thallous arsenate (space group P6$_3$)
functional: DFT-HSE06
theoretical electronic band gap: 3.38 eV

Pa$_3$Sb$_4$ (space group I$\bar{4}$3d)
functional: DFT-r2SCAN
volume per atom: 27.9 A^3/atom

As2Te3O11 (space group P-1)
functional: r2SCAN+D4
ρ$_{calc}$: 5.02 g/cm^3
formation energy with respect to competing phases: -14 meV/atom

Bi$_2$Pd$_2$O$_7$ (space group Fd$\bar{3}$m)
functional: DFT-r2SCAN
total magnetic moment per atom: 0.00 μ_B/atom

Th$_2$HgP$_2$O$_2$ (space group P4$_2$/nmc), temperature: 300
functional: PET-OMat, anharmonic (SCPH), on a structure that the potential relaxed and DFT didn't
static frequency of the softest supercell mode at 300 K from SCPH with an MLIP: 20 cm^-1
static frequency of the softest cell-doubling mode at 300 K (SCPH, machine-learned potential): 20 cm^-1
static frequency of the lowest Γ-point optical phonon, if polar, at 300 K from SCPH with a machine-learned potential: 33 cm^-1
anharmonicity metric σ$_A$ (MLFF-based SCPH, T = 300 K): 0.23
F$_{vib}$(300 K, SCPH, MLIP): -11.7 meV/atom
onset temperature of phonon stability (SCPH, ML potential): 0.0 K

MgGeN2 (space group Pmc21)
functional: DFT-r2SCAN
DOS effective mass of electrons m$_{de}$: 0.24 m0
m*$_e$ along the lightest axis: 0.19 m0
largest principal value of the conduction-band effective mass tensor: 0.29 m0
energy of the next band above the CBM at the same k-point, relative to the CBM: 1.97 eV
density of states effective mass of holes m$_{dh}$: 4.89 m0
minimum eigenvalue of the hole effective-mass tensor: 0.57 m0

CdSe$_2$O$_5$ (space group C2/c)
functional: DFT-r2SCAN
ρ$_{calc}$: 4.79 g/cm^3
energy of cohesion: 3.52 eV/atom

GaTeCl (space group Pnnm)
functional: vdW-DF3-opt2
heat of formation: -0.77 eV/atom

Cu2ZnHfTe4 (space group P-42m)
functional: DFT-r2SCAN
volume per atom: 28.1 A^3/atom

PdPb (space group Pm$\bar{3}$m), wavelength: 633, thickness: 10
functional: DFT-PBEsol
color coordinate b*: 17
chroma in the L*a*b* color space: 18
flat-surface absorptance averaged over the solar spectrum: 30 %
daylight transmittance at a film thickness of 10 nm: 36 %
bandwidth of hyperbolic dispersion: 0.00 eV
variation of reflectance R with polarisation at 633 nm: 0 points

HgIn$_2$Se$_2$ (space group P$\bar{6}$m2)
functional: r2SCAN+rVV10
volume per atom: 30.7 A^3/atom

Mn2TiS6 (space group P-3m1)
functional: r2SCAN+rVV10
electron effective mass: 0.76 m0

BaCu$_2$SnTe$_4$ (space group Ama2)
functional: r2SCAN+rVV10
theoretical electronic band gap: 0.55 eV

BiGaO3 (space group Pc)
functional: DFT-r2SCAN
remark: without LO-TO splitting
highest optical phonon frequency at Γ: 718 cm^-1

ThHg$_3$ (space group Fm$\bar{3}$m)
functional: DFT-r2SCAN
volume per atom: 24.6 A^3/atom
lab value: ThHg3 (P63/mmc): volume 23.94 Å³/atom (diffraction)

AgBeAlO$_3$ (space group R3m), wavelength: 1064
functional: at 1064 nm, r2SCAN carried to HSE06's gap by Miller's rule
d$_{eff}$ (1064 nm, best phase-matching direction): 1.03 pm/V
d_eff²/n³ for phase-matched SHG at 1064 nm: 0.10 pm²/V²
powder d$_{eff}$ (λ = 1064 nm): 1.13 pm/V
max. d$_{SHG}$ (all polarizations parallel, λ = 1064 nm): 1.52 pm/V

Nb$_2$In$_7$C (space group R$\bar{3}$m)
functional: DFT-PBEsol
volume per atom: 21.3 A^3/atom

Rb2Y2W3O13 (space group C2/c)
functional: DFT-r2SCAN
ρ$_{calc}$: 4.51 g/cm^3
formation energy with respect to competing phases: 117 meV/atom
energy of cohesion: 6.24 eV/atom

Zr$_2$N$_2$Po (space group P6$_3$/mmc)
functional: r2SCAN+rVV10
volume per atom: 17.3 A^3/atom

ThRhH3 (space group Pm-3m)
functional: DFT-r2SCAN
ρ$_{calc}$: 10.60 g/cm^3
formation energy with respect to competing phases: 134 meV/atom
energy of cohesion: 4.14 eV/atom
density of states at the Fermi level: 0.49 per eV per atom

Ba$_2$UO$_2$Br$_2$F$_4$ (space group I4/mmm), gap: HSE06, wavelength: 318, thickness: 500
functional: r2SCAN with independent particles and HSE06's gap
high-frequency dielectric constant ε$_∞$ in the independent-particle approximation: 2.96

SrLaIn$_2$As$_3$ (space group P2$_1$/m)
functional: r2SCAN+rVV10
total magnetic moment per atom: 0.00 μ_B/atom

Rb$_2$TlPb$_3$F$_9$ (space group P3c1)
functional: DFT-r2SCAN
theoretical electronic band gap: 4.28 eV

Zr$_3$Te$_2$ (space group I4/mmm)
functional: r2SCAN+D4
bandwidth of hyperbolic dispersion: 0.00 eV
chroma in the L*a*b* color space: 4
CIE 1976 lightness (L*): 68
a* value: -2
color coordinate b*: -4
lowest plasma energy ħω_p over all polarisations: 1.00 eV